Within DFT (r2SCAN), BaLuPt₂ (Pmmn) is found to have a calculated density of 11.46 g/cm³, a decomposition energy ΔEd (compound minus competing phases) of 87 meV/atom, a cohesive energy of the solid of 5.48 eV atom⁻¹ and a D(EF) of 0.50 per eV per atom.
LiMgCl₃ (C2/m) was studied in hybrid DFT (HSE06), where its calculated electronic band gap equals 6.8 eV.
Within PBE segregation energy in McLean's isotherm, Cu(0.12% In) alloy with 60 nm grains separated by Σ5(100) twist boundaries is found to have a solute concentration in the bulk of the grains of 0.005 at%.
Si(111) with mixed Br/Cl/NC termination (1/3 ML each) under +3% strain was studied in our DFT code (LDA), where its grafting energy E_graft equals -0.602 eV per site, its ionisation energy equals 6.57 eV and its EA equals 6.29 eV.
RuSb₂Te (P1̄) was studied in r²SCAN+rVV10, where its magnetic moment per atom equals 0.0 Bohr magnetons per atom.
Sr₃SbBO₃ (P6₃/mmc) was studied in DFT (r2SCAN), where its magnetic moment per atom equals 0.0 Bohr magnetons per atom.
Within VASP (PBEsol with hybrid band edges), 10^16.3 cm⁻³ Na-doped SnS from growth at 300 °C and anion share 1 (remark: an upper limit) is found to have a compensating charge density (log10 of the value in cm⁻³) of 12.
RhTeBr (R3̄m) was studied in vdW-DF-cx, where its volume equals 24 Å³ per atom.
NaAl₃Ti₂O₉ (R3̄) was studied in DFT (r2SCAN), where its decomposition energy ΔEd (compound minus competing phases) equals 74 meV/atom.
TlSbO₂ (P2₁/m) was studied in r²SCAN+rVV10, where its volume equals 20 Å³ per atom.
Within r²SCAN+rVV10, Li₃AgRe₄O₈F₁₆ (Pmm2) is found to have a volume of 13 Å³ per atom.
the Ag(100)/MgO/NiO/MgO stack at +2% strain was studied in our DFT code (PBE), where its work function equals 3.14 eV, its energy of ordering (ΔE_order) equals 214 meV, its 2D stress of the film equals 4.74 N/m and its interfacial separation energy equals 0.419 J/m^2.
Within r²SCAN+rVV10, LaAcTh₁₀ (P3m1) (spin-paired calculation) is found to have a formation enthalpy of 0.0 eV atom⁻¹.
Within DFT (PBE), the −1%-strained HCC–Si(NH)–O–Si–Cl dimer structure is found to have an E_strain + E_steric of 1.13 eV per dimer.
Within DFT (r2SCAN), LuFeB₄ (Pbam) is found to have a volume of 9 Å³ per atom.
Within DFT (r2SCAN), a neutral oxygen-site vacancy in MgZrTeO₆ (P321) is found to have a vacancy-induced change in total magnetic moment of 0.00 μ_B.
Er₂Ni₂I (P6₃/mmc) was studied in DFT (r2SCAN) (remark: 4f levels left out), where its calculated electronic band gap equals 0.0 eV.
Within DFT (r2SCAN), the (1 3 0) surface plane of HfBe (Cmcm) is found to have a work function φ of 4.2 eV.
beryllium-doped GaSb with a dopant concentration of 10^16.8 cm⁻³, annealed at 550 °C after growth at 550 °C, an anion share of 0.65 and a hydrogen partial pressure of 10^−0.5 bar was studied in VASP (PBEsol with hybrid band edges), where its log₁₀ of the free-hole density nh in cm⁻³ equals 17.85, its compensating charge density (log10 of the value in cm⁻³) equals 13.94, its decimal logarithm of the solubility in atoms per cubic centimetre equals 19.73 and its supersaturation (μ − μ_sat) equals -0.784 eV.
Within DFT (r2SCAN), Zn₅O₂(PO₄)₂ (P2₁/c) is found to have a calculated electronic band gap of 2.6 eV.
Within r²SCAN+rVV10, Cs2Cu(SH)S (P21/m) is found to have a volume of 29 Å³ per atom.
aluminum molybdate (R3̄) was studied in DFT (r2SCAN), where its volume equals 16 Å³ per atom.
Within hybrid DFT (HSE06), La₂LuScO₆ (R3) is found to have a calculated Eg (direct) of 5.78 eV.
Within DFT (r2SCAN), orthorhombic dinickel silicide is found to have a volume of 11 Å³ per atom. In experiments on Ni2Si (Pnma), the volume is 10.87 Å³/atom (diffraction).